Calculated properties

Calculations on Li2PtH6 [Fm-3m] with r²SCAN yield a ΔE(VB1–VB2) of 0.27 eV.

Calculations on NaLaCl4 [C2/c] with HSE06 yield a theoretical lowest direct bandgap of 6.09 eV, a theoretical fundamental gap including spin–orbit effects of 6.00 eV and a theoretical direct gap E_g,dir with spin-orbit coupling included of 6.09 eV.

With r²SCAN, we obtain for NaZnF3 [Pnma] a shear modulus of 35.0 GPa, a Young's modulus of 91.6 GPa, a Poisson ratio of 0.31, a ρ_calc of 4.18 g cm⁻³, a K of 78.5 GPa and a universal anisotropy index (5G_V/G_R + K_V/K_R − 6) of 0.12. In the lab, NaZnF3 (Pnma) shows a bulk modulus of 64.98 GPa (powder, synchrotron X-ray diffraction in a diamond anvil cell).

With r2SCAN+rVV10, we obtain for CsYbCoS3 [Cmcm] an unsigned quadrupole coupling constant (QCC) of Co of 16.6 MHz and a highest NQR transition frequency for Co of 3.17 MHz.

Calculations on Mg2HgS3 [Fdd2] with r²SCAN yield a m_h* along a of 0.84 mₑ, a hole effective mass along [001] of 1.6 mₑ and a hole effective mass along b of 8.3 mₑ.

With r2SCAN+U, we obtain for K2Fe(SO4)2·2H2O [P-1] a density-of-states mass of conduction electrons of 26 mₑ, a N_c at 300 K of 3.3e+21 per cm³, an energy distance to the next-lowest conduction band with the same spin orientation of 0.09 eV, a hole DOS effective mass of 28 mₑ, an effective density of states for holes at T = 300 K of 3.6e+21 per cm³ and a spacing between the uppermost valence band and the next one of like spin of 1.24 eV.

With r²SCAN, we obtain for LaIrGeN [P4/nmm] (remark: metallic, and in good metals electrons carry most of the heat) a K/G of 2.06, a compressional wave velocity of 5.11 km/s, a transverse acoustic velocity of 2.78 km/s, a mean sound speed of 3.10 km/s, a characteristic Debye temperature Θ of 355 K and a minimum phonon thermal conductivity of 0.88 W m⁻¹ K⁻¹.

Calculations on Cs3RbMn2Cl8 [P-3m1] with HSE06 yield a theoretical lowest direct bandgap of 5.31 eV.